Computed values

orthorhombic Fe-Co-Ni compound Fe6CoNi in Amm2, #38, (001) biaxial strain, ε = +0.5% / GGA-PBEsol / lattice constant a 2.824 Å / cell length b 7.954 Å / lattice constant c 7.886 Å / volumetric mass density 8.488 g/cm^3 / nearest-neighbor distance averaged over all atoms 2.407 Å / shortest Ni nearest-neighbour distance 2.414 Å
monoclinic ZrSnS4 (zirconium tin sulfide) in P2/m, #10 / r2SCAN+rVV10 / E_f -1.17 eV/atom
rhombohedral AlInO3 (aluminum indium oxide) in R3c, #161 / MACE-MPA-0 (machine-learned potential) / min. optical phonon freq. at Γ (imag. as negative) 139.5 cm-1
hexagonal bismuth tellurium chloride in P63mc, #186, (0001) biaxial strain, ε = +1% / PBE+D3(BJ) / cell volume per atom 32.7 Å³ per atom
cubic Mg4PbSiO8 in F-43m, #216, (111) biaxial strain, ε = +2% / MACE-MPA-0 (machine-learned potential) / ΔE vs. the undeformed cell 7.677 meV per atom / average in-plane normal stress (+ tensile, − compressive) 5.345 GPa
cubic Cu-Ru-Rh-Ni compound CuRuRhNi in F-43m, #216 / GGA-PBEsol / volumetric mass density 10.88 g/cm^3 / nearest-neighbor distance averaged over all atoms 2.529 Å / lattice constant a 5.840 Å / average Rh-site bond length (8 nearest neighbors) 2.529 Å
rhombohedral Zn6S4TeSe in R3, #146 / HSE06@PBE / calculated minimum direct band gap 2.510 eV
MnBi2Te4 (manganese bismuth telluride), two-dimensional (2D) nanosheet / GGA-PBEsol / EA 4.17 eV
trigonal ScGe2SbTe5 in P3m1, #156 / rev-vdW-DF2 / conduction-band effective mass 0.26 m_0
hexagonal Sb2GaP3 in P-6m2, #187 / MACE-MPA-0 (machine-learned potential) / cell volume per atom 25.8 Å³ per atom
rhombohedral FeBi2SnO6 (iron bismuth tin oxide) in R3, #146 / GGA-PBEsol / average DOS within approximately ±0.2 eV of the Fermi level 0.361 states/eV per atom / electron spin polarization in an energy window around EF -100 % / maximum spin magnetic moment on a single atom 3.554 Bohr magnetons
Mo3Sb2 in R-3m, at 6 GPa / r²SCAN / cell volume per atom 18.8 Å³ per atom
BaCaCd2O4 in P4/mmm / MACE-MPA-0 (machine-learned potential) (remark: without LO-TO splitting) / top zone-centre optical mode 510 cm-1
Ba2HfS4 in I4/mmm, -1.5% biaxial strain in the (100) plane / PET-MAD-S 1.6 (machine-learned potential) / ΔE vs. the undeformed cell 5.663 meV per atom / average in-plane normal stress (+ tensile, − compressive) -2.259 GPa
face-centered cubic cobalt metal / CHGNet 0.3.0 (machine-learned potential) / G_VRH 45.80 GPa / VRH-averaged elastic modulus E 122.0 GPa / elastic constant C11 146.2 GPa / elastic constant C12 108.3 GPa / elastic constant C44 81.53 GPa / Poisson's ratio νH in the Hill approximation 0.332 [observed: Young's modulus = 199.7 GPa (β (fcc), 298 K), C11 = 225 GPa (298 K), C12 = 160 GPa (298 K), C44 = 92 GPa (298 K), Poisson's ratio = 0.337 (β (fcc), 298 K); Co (P63/mmc): shear modulus = 76.8 GPa (single crystal, Voigt-Reuss average of measured single-crystal constants)]
cubic Li3SrAlTe4 (lithium strontium aluminum telluride) in P-43m, #215, (001) biaxial strain, ε = -1% / GGA-PBE / volumetric mass density 3.784 g/cm^3 / nearest-neighbor distance averaged over all atoms 2.780 Å / shortest Al nearest-neighbour distance 2.645 Å / maximum distance from Al to its first-shell neighbors 2.645 Å / strain component in the direction normal to (001) 0.976 %
HfTiO4 in I-4m2, +1% uniaxial strain along [001] / GGA-PBEsol (remark: without LO-TO splitting) / top zone-centre optical mode 686 cm-1
rhombohedral AgNiBiBr (silver nickel bismuth bromide) in R3m, #160, at a pressure of 4.5 GPa / PW91 / calculated band gap 0.00 eV
rhombohedral MgCdSnGeO6 in R3, #146, (0001) biaxial strain, ε = +1.5% / r²SCAN / lattice constant a 5.326 Å / lattice constant c 13.63 Å / volumetric mass density 6.311 g/cm^3 / nearest-neighbor distance averaged over all atoms 1.984 Å / shortest O nearest-neighbour distance 1.904 Å / maximum distance from O to its first-shell neighbors 2.084 Å
hexagonal Li-Mg-Pt compound LiMgPt4 in P-6, #174, (0001) biaxial strain, ε = +1.2% / GGA-PBEsol / average DOS within approximately ±0.2 eV of the Fermi level 0.494 states/eV per atom / ΔE vs. the undeformed cell 4.667 meV per atom / average in-plane normal stress (+ tensile, − compressive) 4.177 GPa
trigonal NbAlN2 (niobium aluminum nitride) in P-3m1, #164, ε_biax = +2.4% in the (0001) plane, all other strains zero / GGA-PBEsol / calculated band gap 0.00 eV
trigonal AlBAs2 in P3m1, #156 / PET-MAD-S 1.6 (machine-learned potential) (remark: doubtful: it includes the strain energy of another functional's geometry) / E_f 0.20 eV/atom
GeSiAs2Cl2 in Pmm2 / PBE+D3(BJ) / E_f -0.03 eV/atom
monoclinic Re2WMoTe8 (rhenium tungsten molybdenum telluride) in Pm, #6, at a pressure of 1.5 GPa / PBE+D3(BJ) / average DOS within approximately ±0.4 eV of the Fermi level 0.410 states/eV per atom
β-quartz silicon(IV) oxide, at a pressure of 10 GPa / GGA-PBE / conduction-band effective mass 0.53 m_0 [observed: SiO2 (amorphous): electron mass = 0.5 m_e (film, tunnelling effective mass, thermally grown thin oxide, Fowler-Nordheim tunnelling)]
orthorhombic InGaSe2 (indium gallium selenide) in I222, #23 / GGA-PBE / cell volume per atom 26.7 Å³ per atom
rhombohedral Ti3VC2N2 in R3m, #160, (0001) biaxial strain, ε = -4.5% / r²SCAN / cell volume per atom 9.0 Å³ per atom
zinc-blende cadmium(II) telluride, [111] axis strained uniaxially by -4.5% / PET-MAD-S 1.6 (machine-learned potential) (remark: without LO-TO splitting) / top zone-centre optical mode 141 cm-1 [observed: unstrained CdTe (F-43m): highest zone-centre phonon = 141 cm⁻¹ (Raman scattering)]
α-cristobalite GeO2 in P41212, +1.6% biaxial strain in the (110) plane / GGA-PBEsol / cell volume per atom 15.2 Å³ per atom [observed: unstrained GeO2 (P42/mnm): volume = 9.21 Å³/atom (diffraction)]
triclinic chromous bromide in P-1, #2, (001) biaxial strain, ε = +1% / PBE+D3(BJ) / maximum distance from Cr to its first-shell neighbors 2.532 Å / strain component in the direction normal to (001) -0.779 %
trigonal WMoSeTe3 in P3m1, #156, (0001) biaxial strain, ε = -1.2% / DFT-LDA / calculated minimum direct band gap 0.780 eV
trigonal SnGe7 (tin germanide) in P3m1, #156, (0001) biaxial strain, ε = -1.5% / GGA-PBEsol / lattice constant a 4.026 Å / lattice constant c 13.48 Å / volumetric mass density 5.503 g/cm^3 / nearest-neighbor distance averaged over all atoms 2.463 Å / shortest Ge nearest-neighbour distance 2.434 Å / maximum distance from Ge to its first-shell neighbors 2.646 Å